First-principles data

Q: What does DD-r2SCANH with spin-orbit coupling give for X2-Y$_{2}$SiO$_{5}$?
A: The calculated band gap is 8.0 eV.
Experiment gives it an optical gap of 6.69 eV (8 K).

Q: What does r2SCAN meta-GGA give for PdTa$_{11}$Si$_{24}$ (C2, no. 5)?
A: The calculated band gap is 0.0 eV.

Q: What does r2SCANh give for SnAl$_{16}$Si$_{7}$Se$_{8}$ (I$\bar{4}$, no. 82)?
A: The calculated band gap is 1.7 eV.

Q: What does r2SCANh give for CuBi$_{8}$Si$_{7}$O$_{28}$ (P1, no. 1)?
A: The calculated band gap is 0.8 eV.

Q: What does HSE06 hybrid DFT give for R-Nb$_{2}$O$_{5}$?
A: The calculated band gap is 3.7 eV.
Experimentally, Nb2O5 (amorphous) has a band gap of 3.4 eV.

Task: estimate the HSE06 hybrid DFT result for PrLu$_{31}$O$_{64}$ (Cm, no. 8) (remark: 4f levels left out).
Answer: calculated band gap 5.8 eV

Task: estimate the DD-RSH-CAM with spin-orbit coupling result for Al8In3LuP12 (P1).
Answer: calculated band gap 2.5 eV

Q: What does HSE06 hybrid DFT give for Ga$_{2}$GeSe (I$\bar{4}$2d, no. 122)?
A: The calculated band gap is 1.2 eV.